Computed values

formula  symmetry  system  functional  remark  result  measured
cubic WRu2Zn  No. 225  -  hybrid DFT (HSE06)  without LO-TO splitting  highest phonon wavenumber at q = 0 (without LO–TO splitting) 260 cm^-1  -
rhombohedral CdHfN2  No. 166  +1.6% biaxial strain in the (0001) plane, other dimensions held  DFT-PBEsol  -  softest optical mode frequency at q = 0 (negative if unstable) 55.93 cm^-1; average ε∞ 9.831; mean long-wavelength refractive index 3.135; linear birefringence (e-ray index minus o-ray index) -0.251  -
orthorhombic RhNiCu2  No. 25  -  hybrid DFT (HSE06)  -  N(E) within ~0.4 eV of EF 0.355 states/eV per atom; spin polarization P close to the Fermi level -25.59 %; largest atomic spin magnetic moment 1.090 μB  -
rhombohedral PdInO2  No. 166  -  DFT-PBEsol  -  bulk modulus B0 143 GPa  -
rhombohedral BiSb3Se4Te2  No. 160  -  r2SCAN+rVV10  -  ΔEf -0.23 eV per atom  -
tetragonal Zr8In  No. 139  on the lattice of Ti8In  PET-OMat-S (machine-learned potential)  -  softest optical mode frequency at q = 0 (negative if unstable) 104.0 cm^-1  -
tetragonal LuCoPO  No. 129  -1.5% biaxial strain in the (001) plane  DFT (LDA)  -  net magnetization 0.10 μB per atom  -
trigonal AgCu2Al2  No. 156  -  DFT-PBEsol  -  volume 14.8 Å^3/atom  -
tetragonal Zr2Ag3  No. 129  -2% biaxial strain in the (100) plane  DFT (r2SCAN)  -  c 15.32 Å; mass density 8.768 g/cm^3; mean nearest-neighbour (NN) spacing 2.900 Å; shortest Ag–neighbor distance in the first coordination shell 2.862 Å; longest center-to-vertex distance in the Ag coordination polyhedron 3.631 Å; lattice strain perpendicular to the (100) planes 3.310 %  -
B2 CoHf  -  -  DFT-PBEsol  not the ground state  ΔEf -0.37 eV per atom  formation enthalpy -95 kJ/mol (experimental value quoted from Guo and Kleppa)
Ti2InC MAX phase  -  +1.2% biaxial strain in the (10-10) plane  DFT-PBEsol  -  electron-phonon mass enhancement parameter λ 0.128; electron mean free path λ (300 K) 17.80 nm  -
Pb2CaSbBr2Cl  P4/mmm  -  optB88-vdW  -  volume 34.0 Å^3/atom  -
monoclinic NbAl  No. 11  on the lattice of VAl  hybrid DFT (HSE06)  -  computed band-gap energy 0.00 eV  -
rock-salt TiN  No. 225  +2.4% biaxial strain in the (111) plane, other dimensions held  DFT (r2SCAN)  -  N(E) within ~0.2 eV of EF 0.439 states/eV per atom; average band velocity magnitude at EF 6.819 10⁵ m/s; direction-averaged Drude plasma frequency 7.511 eV; Drude ħω_p (ab-plane component) 7.444 eV; bare c-axis plasma frequency ωp,c 7.645 eV; direction-averaged ρλ 6.234 10⁻¹⁶ Ω m²  unstrained TiN (Fm-3m): plasma energy 7 eV
triclinic Cs2Bi2O5  No. 1  -2.25% uniaxial strain along [100], other dimensions held  DFT (r2SCAN)  doubtful: this method may have relaxed the cell to another structure than the given one  softest optical mode frequency at q = 0 (negative if unstable) 50.37 cm^-1; average ε∞ 3.671  -
orthorhombic TaRh2B4  No. 71  -  DFT (LDA)  -  volume 9.2 Å^3/atom  -